First-principles data

crystal	symmetry	system	method	remark	result	measured
copper bismuth oxide CuBiO2	P4mm, tetragonal	-	SevenNet-l3i5 (machine-learned potential)	-	lowest optical phonon frequency at Γ (imaginary shown as negative) 101.0 cm⁻¹	-
HfO2	Pca21	-0.8% uniaxial strain along [010]	PBEsol	-	calculated lowest direct bandgap 4.601 eV	unstrained HfO2 (monoclinic, P21/c): smallest direct gap 5.61 eV (powder, 300 K, diffuse reflectance)
rubidium indium sulfide RbInS2	I-42d, tetragonal	4.5 GPa	GW (G0W0 from PBE)	-	calculated band gap E_g 3.1 eV	-
γ-GaSe	R3m	-	HSE06@PBE	doubtful: the step to a band edge, which was taken from another method's bands, may not hold here	calculated lowest direct bandgap 1.372 eV	band gap 2.0 eV
SnGe2SiO8	Immm	+3% uniaxial strain along [001]	PBEsol	-	average electron effective mass 0.25 m_e	-
Pd2GeSi	Pmc21	-	PET-OMAD-S (machine-learned potential)	-	B_0 147 GPa	-
copper gallium sulfide CuGaS2	R-3m, rhombohedral	(0001) in-plane biaxial strain of +3%	revTPSS	-	electronic DOS in a window of about ±0.2 eV centered on the Fermi energy 0.337 states/eV per atom; average Fermi velocity 3.953 10⁵ m/s	-
GeSiO4	Cmmm, orthorhombic	-	PBE	-	longest O bond length in the first coordination shell 1.955 Å	-
zirconium telluride ZrTe2	-	freestanding sheet	MS2	-	electronic DOS in a window of about ±0.2 eV centered on the Fermi energy 0.271 states/eV per atom	-
zirconium titanium oxide ZrTi3O8	P2, monoclinic	-	MACE-MPA-0 (machine-learned potential)	-	lowest optical phonon frequency at Γ (imaginary shown as negative) 76.20 cm⁻¹	-
hafnium zirconium sulfide HfZrS4	I-4m2, tetragonal	-	AM05	-	atomic volume 23 Å3/atom	-
CuAlOSe	R3m, rhombohedral	-	LDA	-	atomic volume 15 Å3/atom	-
Co-Ni-Cu compound CoNi6Cu	P4/mmm, tetragonal	+0.8% [001] uniaxial strain	EAM (force field)	-	atomic volume 11 Å3/atom	-
MoFeP2	P-3m1	-	LDA	-	formation energy per atom -0.7 eV atom⁻¹	-
Sb2SSeTe	R3m, rhombohedral	-	MACE-MPA-0+D3(BJ) (machine-learned potential)	without LO-TO splitting	highest optical phonon frequency at Γ 236 cm⁻¹	-
cubic BAs	F-43m, cubic	-	RPBE	-	calculated lowest direct bandgap 3.307 eV	smallest direct gap 4.12 eV (zinc blende, 300 K, spectroscopic ellipsometry)
Sb3GaSe4Te2	-	freestanding sheet, both in-plane lattice constants changed by -0.5%	PBEsol	doubtful	EA 4.7 eV	-
Nb-Mo compound NbMo3	P4/mmm, tetragonal	-	SevenNet-0 (machine-learned potential)	-	lowest optical phonon frequency at Γ (imaginary shown as negative) 89.13 cm⁻¹	-
gamma-P3N5	-	(001) in-plane biaxial strain of +2.4%, no out-of-plane cell relaxation	revTPSS	-	m_h* (harmonic average over directions) 0.951 m_e	-
HfSn2S5Se	-	sheet, -0.75% biaxial strain in its plane	PBEsol	doubtful	IP 6.2 eV	-
strontium zirconium titanium oxide Sr3ZrTi2O9	Cmmm, orthorhombic	(001) in-plane biaxial strain of -2.25%, no out-of-plane cell relaxation	TPSS	-	calculated lowest direct bandgap 2.735 eV	-
mercury zinc sulfide HgZnS2	P3m1, trigonal	+2% strain along the [11-20] axis, no transverse cell relaxation	Stillinger-Weber (force field)	-	energy relative to the unstrained structure 3.541 meV/atom; axial stress under uniaxial loading (tensile positive) 2.515 GPa	-
tungsten molybdenum telluride WMo3Te8	Pmm2, orthorhombic	(010) in-plane biaxial strain of -1.6%	LDA	doubtful	average electron effective mass 0.44 m_e	-
HfTi2Ni3Sn3	Imm2	-0.8% uniaxial strain along [001]	PBE	-	cell parameter a 4.257 Å; b-axis length 12.76 Å; unit cell dimension c 5.965 Å; D_calc 8.262 g cm⁻³; ⟨d_NN⟩ 2.567 Å; minimum first-shell coordination distance d_min of Ni 2.550 Å	-
cadmium manganese telluride CdMnTe2	R3m, rhombohedral	1.5 GPa	PBEsol0	-	largest single-site spin moment (m_max) 4.465 Bohr magnetons	-
ZrNb5CN5	P4mm, tetragonal	+1.6% [001] uniaxial strain	PBEsol	-	atomic volume 11 Å3/atom	-
tungsten molybdenum silicide W2MoSi6	C222, orthorhombic	-	r²SCAN	without LO-TO splitting	highest optical phonon frequency at Γ 424 cm⁻¹	-
Zn2SeS	P3m1	-	LDA	-	m_h* (harmonic average over directions) 0.304 m_e	-
lanthanum yttrium tantalum oxide LaY5Ta2O14	C2/m, monoclinic	-	mBJ	-	average electron effective mass 1.96 m_e	-
HgZnSTe	R3m, rhombohedral	8 GPa	PBE	-	atomic volume 25 Å3/atom	-
Cu3Au-type Ag3Au	-	-	PBEsol	doubtful	average Fermi velocity 10.78 10⁵ m/s	-
MgO2	Pa-3	-	HSE06@PBE	-	calculated lowest direct bandgap 6.211 eV	MgO2 (Pa-3): optical gap 4.41 eV (nanostructure, UV-Vis absorption)